Crystal  Symmetry  System  Functional  Remark  Volume [Å³ per atom]  measured
Sn5S2SeTe2  I4mm  at 2 GPa  vdW-DF-cx  -  28  -
ordered CoGa$_{0.8}$Al$_{0.2}$  P4/mmm  +1.5% uniaxial strain along [110]  r²SCAN  -  12  -
TiBr2I2  Cmmm  -  MACE-MPA-0+D3(BJ) (machine-learned potential)  doubtful: it relaxed to a cell whose proportions differ from the given one's by over 8%  32  -
C$_2$H$_8$ClN$_5$O  P-1  at 6 GPa  rVV10  -  8  C2H8ClN5O (P-1) at ambient pressure: volume = 9.67 Å³/atom (120 K, diffraction)
V7Mn  I4/mmm  -  r²SCAN  -  13  -
La$_2$Fe$_{17}$  R-3m  +1% biaxial strain in the (0001) plane  MACE-MPA-0 (machine-learned potential)  -  14  -
IrRu7  Fm-3m  -  GFN1-xTB (tight binding)  -  14  -
Ti3Cu4SiGe  P-62c  -  PBEsol  -  14  -
ordered InTe$_{0.5}$Se$_{0.5}$  P6$_3$mc  -  rev-vdW-DF2  -  33  -
CoPt7  Fm-3m  -1% biaxial strain in the (001) plane  LDA  -  14  -
Ta6WPd  I4/mmm  -  HSE06  -  17  -
Ag$_3$InP$_2$O$_8$  C2/m  +3% biaxial strain in the (001) plane  PBEsol  -  13  -
InGaAl4N2P4  Cm  -  PBEsol  -  17  -
urea phase IV (CH$_4$N$_2$O)  -  at 1 GPa  rVV10  -  8  -
Mn$_3$STe$_2$  Imm2  -  r²SCAN  not the ground state  29  -
Sr2PtAuGa12  I4/mmm  -  HISS  -  20  -